Simulation summary

Compound; Space group; System; Theory; Remark; Calculated minimum direct energy gap [eV]; experiment
Ca1 O6 Pb1 Ti2; P4mm; -; PBEsol; -; 2.304; -
Ge1 Ru4 Si3; R3; (0001) plane strained biaxially by +1%; HSE06@PBE; doubtful: the step to a band edge, which was taken from another method's bands, may not hold here; 0.360; -
O8 Sc1 Si2 Ta1; I-4m2; -2% uniaxial strain parallel to [001]; r²SCAN; -; 4.271; -
Ca3 Se1 Si1; Imma; ε_biax = -3% in the (001) plane, all other strains zero; HSE06@PBE; -; 0.953; -
Al1 In3 P4; P-43m; -; GW (G0W0 from PBEsol); -; 1.730; Al1 In3 P4 (alloy, P63mc): band gap 2.05 eV (nanostructure, 300 K, cathodoluminescence)
Ag1 Cu1 Hg1 I4; P222; (001) plane strained biaxially by +2%; HSEsol; -; 1.517; -
Al1 Ga1 In2 O6; P-6m2; (0001) plane strained biaxially by -0.5%; HSE06@PBE; -; 3.811; -
Nb1 O8 Sc2 Ta1; P2; [010]–[100] shear strain: +6.75%; LDA; -; 3.749; -
Ge1 K1 Li3 O4; P-1; -; PBE0@PBE; -; 6.198; -
alpha-trisilicon tetranitride; -; under 6 GPa; PBE; -; 4.735; Si3N4 (P31c) at ambient pressure: optical gap 5.6 eV (powder, diffuse reflectance edge)
Ge1 Sb2 Se4; R3m; -; r2SCAN+rVV10; -; 0.282; -
Na3SbS3; R3c; at 2 GPa; GLLB-SC; -; 4.296; -
Ag1 Na3 O1; Pm-3m; -; LDA; -; 0.557; -
S4 Se1 Zn5; Cm; -; HSE06@PBE; -; 3.031; -
Ge2 S1 Se1; -; freestanding sheet; HSEsol; -; 1.475; -
Cu2S; Pn-3m; -; B3PW91; -; 2.823; Cu2S (γ): smallest direct gap 1.7 eV (film, 300 K, transmission and reflection)
ZrSiC2; P3m1; +1% biaxial strain in the (0001) plane; HSE06; -; 1.438; -
S1 Se1 Zn2; P3m1; ε_biax = +1% in the (0001) plane, all other strains zero; PBE; -; 1.346; -
lutetium orthoaluminate; C2/m; lattice fixed to that of InAlO3; r2SCAN+rVV10; -; 4.783; -
hexagonal boron nitride; -; -2% uniaxial strain parallel to [11-20]; GW (G0W0 from PBE); -; 5.223; BN (hexagonal (layered), P63/mmc): smallest direct gap 6.42 eV (film, 300 K, photocurrent excitation spectroscopy)
HfZrO4; P-4m2; -; GW (G0W0 from LDA); -; 6.154; -
gallium monophosphide; R-3m; (11-20) plane strained biaxially by -1%; PBEsol; -; 1.062; unstrained GaP (zincblende, F-43m): smallest direct gap 2.78 eV (300 K, at zone centre)
Al1 Ga2 N4 Sc1; P-42m; under 16 GPa; LDA; -; 3.470; -
InAlAsP; P3m1; -; HSE06; -; 1.850; -